DFT results

Li2B2S5 in C2/c, no. 15; r²SCAN+rVV10; volume per atom: 15 Å3/atom; vs experimental value: Li2B2S5 (Cmcm): volume = 19.45 Å³/atom (diffraction)
double perovskite Ba2InSbO6; HSE06; calculated smallest direct gap: 2.71 eV; calculated band gap with SOC: 2.71 eV; crystal density: 7.12 g cm⁻³; E_hull (compound itself excluded from the hull): -56 meV atom⁻¹; vs experimental value: Ba2InSbO6 (tetragonal): density = 7.33 g/cm³
ScZrN2 in R-3m, no. 166; isotropic Eliashberg theory in r²SCAN; Tc (isotropic Migdal–Eliashberg): 4.3 K
LaCoAl4 in Pmma, no. 51; r²SCAN; B0: 90 GPa
MoGe2 in Pnma; r²SCAN+rVV10; transport spin polarization (negative if minority spins dominate): 0.00 %; square root of the Fermi-surface average of v_F²: 3.23 10⁵ m/s; min. plasma freq. over all directions: 1.28 eV; ρλ: 98.4 10⁻¹⁶ Ω m²; minimum ρλ over the transport axes: 88.3 10⁻¹⁶ Ω m²; highest ρλ among the transport axes: 106.4 10⁻¹⁶ Ω m²
ZnNi4O5 in C2/m, no. 12; r²SCAN+U, quasi-harmonic to first order; average linear thermal expansion coefficient at 300 K (r2SCAN+U): 10.2 ×10⁻⁶ K⁻¹; mean αL (r²SCAN+U, 300–1000 K): 11.7 ×10⁻⁶ K⁻¹; r2SCAN+U Grüneisen parameter γ at 300 K: 1.69; thermal pressure coefficient (∂P/∂T)_V at 300 K (r2SCAN+U): 6.17 MPa/K
Sc4CoAl in F-43m, no. 216; r²SCAN (remark: the magnetic order is undecided); magnetic moment per atom: 0.1 μB per atom
Bi3Te2Se in P-3m1, no. 164; r²SCAN; heat of formation: -0.3 eV atom⁻¹
In2AsP in P-4m2; r²SCAN+rVV10; calculated band gap: 0.6 eV
PtAlO4 in Cmmm, (010) surface; r²SCAN; E_vac − EF: 7.3 eV
Fe5Ir4 in I4/mmm, no. 139; r²SCAN; volume per atom: 13 Å3/atom
BaPd2Al in Pmmn, no. 59; r²SCAN+rVV10; calculated band gap: 0.0 eV
LiIO3 in P63; r²SCAN+U; volume per atom: 13 Å3/atom; vs experimental value: volume = 13.44 Å³/atom (diffraction)
ScGaO3 in C2/m, no. 12; HSE06; heat of formation: -2.9 eV atom⁻¹
NdCdSn in I4/mmm, no. 139; r²SCAN, with independent particles; k (film, λ = 193 nm): 2.18; real part of the film's complex refractive index at 193 nm: 0.91; thickness for OD 3 at 193 nm: 52 nm
CaGaGe in P63/mmc, no. 194; r²SCAN; volume per atom: 22 Å3/atom; vs experimental value: volume = 22.31 Å³/atom (diffraction)
Ba3AsP2 in P-62m, (10-10) surface; r²SCAN+rVV10; surface energy: 0.8 J/m^2
Ta3SBr7 in Cm, no. 8; r²SCAN+rVV10; shear modulus: 21 GPa; tensile modulus: 52 GPa
Co5Ga6 in Immm; r²SCAN+DMFT at 600 K with a fixed double counting; change in resistivity ρ on lowering the assumed scattering rate from Γ to Γ/10: 83 %
AgAlP2Se6 in C2, no. 5; HSE06; calculated smallest direct gap: 2.29 eV
AgCu2SbS4 in Pmn21, no. 31; optB86b-vdW; magnetic moment per atom: 0.0 μB per atom
PaVO5 in Pbcm, no. 57; r²SCAN; magnetic moment per atom: 0.0 μB per atom
CuNbO3F in P-1, no. 2; r²SCAN+U; calculated Kane parameter Ep for the transition across the lowest direct bandgap: 0.02 eV; calculated optical absorption edge minus bandgap: 0.09 eV; birefringence at 589 nm: 0.348; refractive index n (λ = 589 nm): 2.25
Ho3SnN in Pm-3m, no. 221; r²SCAN+rVV10 (remark: 4f levels left out); calculated band gap: 0.0 eV